First-principles data

orthorhombic Y2Pt10Zn3Ga (space group Amm2) / PET-OMat-S (machine-learned potential) / average volume per atom 16.2 Å³/atom
trigonal Cs2TcF6 (space group P-3m1) / LDA / average volume per atom 16.7 Å³/atom [measured: volume = 18.66 Å³/atom (200 K, diffraction)]
Ga4AlAsSb4 (space group Imm2) / GGA-PBEsol / average volume per atom 27.5 Å³/atom
triclinic Y3GaSe4S2 (space group P1) / GGA-PBEsol / average volume per atom 24.1 Å³/atom